Relaxed structures from a DFT study of BP (F-43m) with Mg on 3.12% of the B sites (1.3×10²¹ cm⁻³); periodic array of neutral dopants, at the undoped r2SCAN lattice

They can include metastable forms, forms that only their symmetry keeps from distorting, and reference structures, such as a clean host or a free molecule. Many lattices were held, and may come from another functional.

A doped cell (31 B, 1 Mg and 32 P atoms), relaxed in r2SCAN on the undoped crystal's lattice:
64
Lattice="9.0723 0 0 0 9.0723 0 0 0 9.0723" pbc="T T T"
Mg 0 0 0
B 4.536 0 0
B 2.31 2.31 0.003
B 0 4.536 0
B 4.536 4.536 0
B 6.762 6.762 0.003
P 5.669 1.133 1.133
P 3.426 3.426 1.128
P 7.939 3.404 1.133
P 5.647 5.647 1.128
P 1.133 5.669 1.133
P 3.404 7.939 1.133
P 1.309 1.309 1.309
P 7.763 7.763 1.309
B 2.31 0.003 2.31
B 0.003 2.31 2.31
B 4.537 2.267 2.267
B 2.267 4.537 2.267
B 6.805 4.535 2.267
B 4.535 6.805 2.267
B 9.069 6.762 2.31
B 6.762 9.069 2.31
P 3.426 1.128 3.426
P 7.939 1.133 3.404
P 1.128 3.426 3.426
P 5.672 3.4 3.4
P 7.944 5.647 3.426
P 3.4 5.672 3.4
P 1.133 7.939 3.404
P 5.647 7.944 3.426
B 0 0 4.536
B 4.536 0 4.536
B 2.267 2.267 4.537
B 6.805 2.267 4.535
B 0 4.536 4.536
B 4.536 4.536 4.536
B 2.267 6.805 4.535
B 6.805 6.805 4.537
P 5.647 1.128 5.647
P 7.944 3.426 5.647
P 1.128 5.647 5.647
P 3.426 7.944 5.647
P 1.133 1.133 5.669
P 3.4 3.4 5.672
P 5.672 5.672 5.672
P 7.939 7.939 5.669
B 6.762 0.003 6.762
B 4.535 2.267 6.805
B 9.069 2.31 6.762
B 2.267 4.535 6.805
B 6.805 4.537 6.805
B 0.003 6.762 6.762
B 4.537 6.805 6.805
B 2.31 9.069 6.762
P 7.763 1.309 7.763
P 1.309 7.763 7.763
P 3.404 1.133 7.939
P 1.133 3.404 7.939
P 5.647 3.426 7.944
P 3.426 5.647 7.944
P 7.939 5.669 7.939
P 5.669 7.939 7.939
B 6.762 2.31 9.069
B 2.31 6.762 9.069
